When unstrained CY2 (R-3m) is measured, the volume is 22.71 Å³/atom (diffraction).
Q: What does HSE06 give for CY₂ electride (space group R-3m) ((0001) biaxial strain, ε = +0.8%)?
A: The volume per atom is 23.4 Å³ per atom.

Q: What does PET-OMat-S (machine-learned potential) give for SiZn₄ (space group I-42m)?
A: The volume per atom is 17.8 Å³ per atom.

Q: What does PBEsol give for BaCuSe₃Y (space group Cmcm)?
A: The volume per atom is 24.8 Å³ per atom.

Experimentally, unstrained Si (Ia-3) has a volume of 18.26 Å³/atom (diffraction).
Q: What does B1WC give for Si (space group Ia-3) ((001) biaxial strain, ε = -0.8%)?
A: The volume per atom is 17.7 Å³ per atom.

Task: estimate the HSE06 result for AgCd₃La₂ (space group P-6m2).
Answer: volume per atom 26.4 Å³ per atom

Measurements on unstrained CdS (P63mc) find a volume of 25.12 Å³/atom (diffraction).
Q: What does r2SCAN give for hexagonal CdS (+2% uniaxial strain parallel to [0001])?
A: The volume per atom is 25.6 Å³ per atom.

Q: What does LDA give for Al₅As₄B₂Sb₃ (space group R3m)?
A: The volume per atom is 22.0 Å³ per atom.

Q: What does r2SCAN give for BaN₃V (space group Cmcm) (at 8 GPa)?
A: The volume per atom is 14.5 Å³ per atom.